Calculated properties

* FrNp2O7 in P2/m: r2SCAN computed least direct gap 0.11 eV, computed band gap with spin-orbit coupling 0.09 eV
* AsInS3 in Cmc2_1: HSE06 computed least direct gap 2.09 eV, computed band gap with spin-orbit coupling 1.48 eV
* AsMg3N in P4/mbm: r2SCAN computed least direct gap 2.02 eV
* O4TaTl in P2/c: HSE06 computed least direct gap 3.90 eV, computed band gap with spin-orbit coupling 3.66 eV, computed least direct gap with spin-orbit coupling 3.90 eV
* C7H6ClNS in P-1: HSE06 computed least direct gap 3.16 eV, computed band gap with spin-orbit coupling 3.16 eV
* AlAuGdLi in F-43m: r2SCAN computed least direct gap 0.65 eV, computed band gap with spin-orbit coupling 0.38 eV
* GeHgI2 in R3m: HSE06 computed least direct gap 2.32 eV, computed band gap with spin-orbit coupling 2.18 eV, computed least direct gap with spin-orbit coupling 2.18 eV
* IrSbSe in Pca2_1: HSE06 computed least direct gap 1.98 eV, computed band gap with spin-orbit coupling 1.55 eV, computed least direct gap with spin-orbit coupling 1.94 eV
* CsSbF6 in R-3m: HSE06 computed least direct gap 7.74 eV, computed band gap with spin-orbit coupling 7.74 eV, computed least direct gap with spin-orbit coupling 7.74 eV
* Ba3O9U2Y in Cm: HSE06 computed least direct gap 2.21 eV
* AgAsOSe in P21: r2SCAN computed least direct gap 1.53 eV
* AgO4STl in P6_3: HSE06 computed least direct gap 4.76 eV, computed band gap with spin-orbit coupling 4.58 eV, computed least direct gap with spin-orbit coupling 4.59 eV
* CrHgO6Pb2 in P-1: r²SCAN+rVV10 computed least direct gap 2.00 eV, computed band gap with spin-orbit coupling 2.00 eV
* BiLa3Te3 in R-3: r²SCAN+rVV10 computed least direct gap 0.70 eV, computed band gap with spin-orbit coupling 0.34 eV
* F6SnZn in R-3: GW (G0W0 from r²SCAN) computed least direct gap 8.42 eV, quasiparticle weight at valence top 0.81, quasiparticle weight at conduction bottom 0.87, computed band gap with spin-orbit coupling 8.41 eV, computed least direct gap with spin-orbit coupling 8.41 eV
* O7Si2SnZr in C2: r2SCAN computed least direct gap 3.49 eV, computed band gap with spin-orbit coupling 3.46 eV
* NaH2AsO4·H2O in P2_1/m: r²SCAN+rVV10 computed least direct gap 4.85 eV
* CuLa2S5Sc in Cmc2_1: HSE06 computed least direct gap 1.04 eV, computed band gap with spin-orbit coupling 0.90 eV
* distorted trirutile CrO6Ta2: HSE06 computed least direct gap 1.59 eV, computed band gap with spin-orbit coupling 1.36 eV
* F6FeLiRb2 in Fm-3m: HSE06 computed least direct gap 5.15 eV
* Br6ClSTi3 in P3m1: HSE06 computed least direct gap 2.33 eV
* C14H14N4O2 in P2_1/c: r²SCAN+rVV10 computed least direct gap 3.34 eV
* RbPtH2Cl8 in P-1: HSE06 computed least direct gap 1.32 eV, computed band gap with spin-orbit coupling 1.21 eV
* AgIn5S8 in P-42m: HSE06 computed least direct gap 1.83 eV, computed band gap with spin-orbit coupling 1.68 eV; vs experimental value: AgIn5S8 (alloy, Fd-3m): band gap 1.84 eV (ellipsometry)
* HfO8Zr3 in P-1: GW (G0W0 from r²SCAN) computed least direct gap 5.75 eV, quasiparticle weight at valence top 0.77, quasiparticle weight at conduction bottom 0.82, computed band gap with spin-orbit coupling 5.69 eV, computed least direct gap with spin-orbit coupling 5.75 eV
* Ba2MnTe3 in Cmcm: HSE06 computed least direct gap 2.21 eV, computed band gap with spin-orbit coupling 1.92 eV
* cubic MgO6Pb2Te: HSE06 computed least direct gap 4.22 eV, computed band gap with spin-orbit coupling 3.82 eV, computed least direct gap with spin-orbit coupling 3.82 eV
* In3Rb2 in I4/mmm: r2SCAN computed least direct gap 0.28 eV
* Ag2F9HgK3 in C2/m: HSE06 computed least direct gap 0.48 eV
* BaCuP in P-6m2: HSE06 computed least direct gap 0.74 eV, computed band gap with spin-orbit coupling 0.30 eV, computed least direct gap with spin-orbit coupling 0.73 eV
* Br8La2Pb in C2/m: HSE06 computed least direct gap 3.80 eV, computed band gap with spin-orbit coupling 3.34 eV, computed least direct gap with spin-orbit coupling 3.38 eV
* Fr2S8U3 in C2/m: HSE06 computed least direct gap 0.65 eV